Simulation summary

According to HSE06, K3 Nb1 O9 Ta2 in #123 has a theoretical largest eigenvalue gap in the neighborhood of the Fermi level of 2.910 eV and a theoretical electronic gap between occupied and empty levels of 2.910 eV.

According to HSEsol, Ge1 N4 Si1 Sn1 in #6 has a theoretical largest eigenvalue gap in the neighborhood of the Fermi level of 2.793 eV and a theoretical electronic gap between occupied and empty levels of 2.793 eV.

At the HSE06 level, a neutral I vacancy in rock-salt RbI in Fm-3m (32-atom cell) shows a theoretical largest eigenvalue gap in the neighborhood of the Fermi level of 3.755 eV, a theoretical electronic gap between occupied and empty levels of 0.323 eV, a total magnetic moment per cell of 1 μ_B and a max. atomic spin moment m<sub>s</sub> of 0.007 μ_B. As measured, undoped RbI (rocksalt, Fm-3m) has a band gap of 6.1 eV.

According to mBJ, substitutional O on the N site (O<sub>N</sub>) in willemite-II Si<sub>3</sub>N<sub>4</sub> (sublattice concentration 1/16) has a theoretical largest eigenvalue gap in the neighborhood of the Fermi level of 4.786 eV and a theoretical electronic gap between occupied and empty levels of 0.000 eV. As measured, undoped Si3N4 (amorphous) has a band gap of 5.0 eV (approximate value).

At the HSE06 level, a neutral vacant Ti site (Va<sub>Ti</sub>) in ordered Zr<sub>0.5</sub>Ti<sub>0.5</sub>O<sub>2</sub> in #26 (24-atom host supercell) (remark: doubtful) shows a theoretical largest eigenvalue gap in the neighborhood of the Fermi level of 2.026 eV. In experiments on undoped Zr0.5Ti0.5O2 (alloy, Pbcn), the band gap is 3.65 eV (diffuse reflectance at room temperature).

At the PBEsol level, a neutral O interstitial in ScAlN2 in P3m1 (36-atom cell) shows a theoretical largest eigenvalue gap in the neighborhood of the Fermi level of 2.927 eV and a theoretical electronic gap between occupied and empty levels of 2.927 eV.

According to r²SCAN, the neutral Cd self-interstitial (Cd<sub>i</sub>) in beta-CdIn<sub>2</sub>Se<sub>4</sub> in #82 (35-atom host supercell) has a theoretical largest eigenvalue gap in the neighborhood of the Fermi level of 1.256 eV and a theoretical electronic gap between occupied and empty levels of 0.000 eV. In experiments on undoped CdIn2Se4 (β, I-4), the band gap is 1.3 eV (indirect, absorption edge).

According to r²SCAN, a neutral Si vacancy (site 2 of 2) in HfZrSi2O8 in Pm (24-atom cell) has a theoretical largest eigenvalue gap in the neighborhood of the Fermi level of 3.148 eV and a theoretical electronic gap between occupied and empty levels of 0.129 eV.